Simulation summary

| Compound | Symmetry | Case | Method | Remark | Result | experimental value |
|---|---|---|---|---|---|---|
| zinc silicon nitride | P-6m2, No. 187 | - | r²SCAN | - | density of states within about 0.2 eV of the Fermi level 0.253 states/eV per atom; mean Fermi velocity 5.243 10⁵ m/s | - |
| W3MoS6Te2 | Pm | - | PET-OMAD-S+D3(BJ) (machine-learned potential) | - | lowest optical phonon at the zone centre (negative if imaginary) 26.57 cm⁻¹ | - |
| filled skutterudite CeRu4P12 | - | - | LDA | - | volume 14.9 Å³ per atom | - |
| eta-AuSn4 | Ccce, No. 68 | - | LDA | - | density of states within about 0.2 eV of the Fermi level 0.445 states/eV per atom | - |
| MgSn3Zn2O6 (magnesium tin zinc oxide) | P4mm, No. 99 | - | r2SCAN+rVV10 | - | calculated band gap 0.00 eV | - |
| SrPbSn2O6 (strontium lead tin oxide) | P4/mmm, No. 123 | - | MACE-MPA-0 (machine-learned potential) | - | elastic constant C44 76.48 GPa; Poisson's ratio (Hill average) 0.256; longitudinal speed of sound in a polycrystal 5.766 km/s; transverse speed of sound in a polycrystal 3.300 km/s; elastic Debye temperature 454.1 K | - |
| LiCo6N4 | P-6m2 | - | GGA-PBEsol | doubtful | formation energy -0.01 eV per atom | - |
| Zn4SeTe3 | R3m, No. 160 | -0.75% uniaxial strain along [0001] | GGA-PBE | - | energy relative to the unstrained cell 0.419 meV/atom; uniaxial stress, positive in tension -0.577 GPa | - |
| GaAl2P2Sb | Imm2, No. 44 | - | PBE+D3(BJ) | doubtful: it includes the strain energy of another functional's geometry | formation energy -0.33 eV per atom | - |
| full-Heusler Co2MnSi | - | on the lattice of Co2MnGa | GGA-PBEsol | - | elastic Debye temperature 557.9 K | unstrained Co2MnSi (Fm-3m): Debye temperature 520 K (calorimetric, low-temperature specific heat) |
| InAl3N4 (indium aluminum nitride) | Cm, No. 8 | - | GGA-PBEsol | - | lowest optical phonon at the zone centre (negative if imaginary) 131.0 cm⁻¹; mean electronic relative permittivity 5.251; long-wavelength refractive index (mean over directions) 2.292 | - |
| delafossite PdCoO2 | R-3m, No. 166 | - | revPBE | - | mean Fermi velocity 4.894 10⁵ m/s | - |
| face-centered cubic palladium | - | - | GGA-PBE | - | density of states within about 0.2 eV of the Fermi level 2.227 states/eV per atom; mean Fermi velocity 2.758 10⁵ m/s | - |
| Pb2SnTiO6 | P4mm | - | GGA-PBEsol | - | bulk modulus 121 GPa | - |
| GaAl2Sb3 (gallium aluminum antimonide) | P3m1, No. 156 | at 3 GPa | PET-OMat-S (machine-learned potential) | without LO-TO splitting | highest zone-center phonon frequency 336 cm⁻¹ | - |
| In2GaSb3 (indium gallium antimonide) | P3m1, No. 156 | - | MACE-MPA-0 (machine-learned potential) | - | volume 34.0 Å³ per atom | - |
| Ba2ZrTiO6 (barium zirconium titanium oxide) | P4/mmm, No. 123 | -2.4% biaxial strain in the (001) plane | GGA-PBEsol | - | calculated smallest direct gap 2.297 eV | - |
| wurtzite AlN | P63mc | +3% uniaxial strain along [11-20] | PET-MAD-S 1.6 (machine-learned potential) | - | volume 10.6 Å³ per atom | unstrained AlN (P63mc): volume 10.43 Å³/atom (diffraction) |
| rutile TiO2 | P42/mnm | +1% uniaxial strain along [001] | GGA-PBEsol | - | mean transverse strain -0.340 % | - |
| yttrium trichloride | P6_3/m, No. 176 | -2.4% uniaxial strain along [0001] | r²SCAN | doubtful | hole mass (harmonic mean over directions) 1.304 m_e | - |
| WMo3Te8 (tungsten molybdenum telluride) | Pmm2, No. 25 | - | LDA | doubtful: it includes the strain energy of another functional's geometry | formation energy -0.17 eV per atom | - |
| intermetallic NiCu8Al3 | I-4m2, No. 119 | - | GGA-PBEsol | - | volume 11.9 Å³ per atom | - |
| Cu3V2Sb4 (copper vanadium antimonide) | P6_3/mmc, No. 194 | - | r²SCAN | - | density of states within about 0.4 eV of the Fermi level 0.429 states/eV per atom | - |
| WMo7N8 (tungsten molybdenum nitride) | P3m1, No. 156 | +0.5% biaxial strain in the (0001) plane | GGA-PBEsol | - | density of states within about 0.4 eV of the Fermi level 0.393 states/eV per atom; energy relative to the unstrained cell 0.877 meV/atom; mean in-plane stress, positive in tension 3.195 GPa | - |